Computed values

r²SCAN run on Ru2IrNi2Al5 (P4mm) finished: a-axis lattice constant = 2.974 Å, cell length c = 14.39 Å, density = 8.439 g/cm3, average nearest-neighbor distance = 2.523 Å, shortest center-to-vertex distance in the Al coordination polyhedron = 2.483 Å, first-shell Al bond distance (max.) = 3.044 Å
HSE run on cubic MgPtSi (F4̄3m) finished: electronic density of states near the Fermi level (within about 0.2 eV) = 0.373 states/eV per atom, average electron speed at the Fermi level = 10.53 10⁵ m/s, G_H = 29.71 GPa, polycrystalline Young's modulus (Hill) = 82.39 GPa, elastic modulus C11 = 162.8 GPa, elastic modulus C12 = 100.3 GPa
rVV10 run on tetragonal ScZr₄Cu (P4/mmm) finished: enthalpy of formation = -0.05 eV/atom
PET-MAD-S 1.6 (machine-learned potential) run on orthorhombic NbTaWMo (Pmmm) finished: G_H = 64.61 GPa, polycrystalline Young's modulus (Hill) = 170.9 GPa, ν_H = 0.323, longitudinal sound speed in the polycrystalline material = 4.258 km s⁻¹, v_t (polycrystal) = 2.179 km s⁻¹, θ_D^el = 283.2 K; vs expt.: NbTaWMo (Im-3m): Young's modulus = 220 GPa
GGA-PBEsol run on hexagonal ZnMoN₂ (P6₃/mmc), -1.5% isotropic strain within the (101̄0) plane finished: volume per atom = 9.5 Å3/atom
r²SCAN run on hexagonal V₂NSb (P6₃/mmc), in the unit cell of V₂NAs finished: average nearest-neighbor distance = 2.148 Å, average Sb-site bond length (6 nearest neighbors) = 2.635 Å
r²SCAN run on cubic Hf₃TaO (Pm3̄m), uniaxial strain ∥ [110]: +3% finished: volume per atom = 17.7 Å3/atom
LC-ωPBE run on gamma′-GaSe (R-3m) finished: computed band gap = 6.14 eV; vs expt.: GaSe (layered): band gap = 2.05 eV (300 K, direct)
r2SCAN+SOC run on Ba4Cu3Au (P-6m2) finished: electronic density of states near the Fermi level (within about 0.4 eV) = 0.755 states/eV per atom, formation energy referenced to the P63/mmc phases of BaCu and BaAu = -21.64 meV/atom
GFN1-xTB (tight binding) run on monoclinic Al₈P₃As₄Sb (Pm) finished: volume per atom = 21.9 Å3/atom
HSE12 run on HgCd3STe3 (P3m1) finished: volume per atom = 32.6 Å3/atom
GGA-PBEsol run on ZnCdP4 (Pc), +4.5% shear strain between [010] and [001] finished: energy relative to the unstrained structure = 4.941 meV/atom, stress in shear = 1.671 GPa
r2SCAN+rVV10 run on tetragonal Mg₂AuIn (P4/mmm) finished: electronic density of states near the Fermi level (within about 0.2 eV) = 0.304 states/eV per atom, average electron speed at the Fermi level = 12.57 10⁵ m/s
HSE run on monoclinic AlYO₃ (P2₁/m) finished: volume per atom = 13.9 Å3/atom; vs expt.: AlYO3 (P63/mmc): volume = 12.34 Å³/atom (diffraction)
HISS run on rhombohedral NaYIn₂Br₆ (R3), +1.8% shear deformation between [0001] and [112̄0] finished: computed band gap = 4.56 eV
GGA-PBEsol run on tetragonal Ag₂InBS₄ (I4̄) finished: average electron effective mass = 0.17 m₀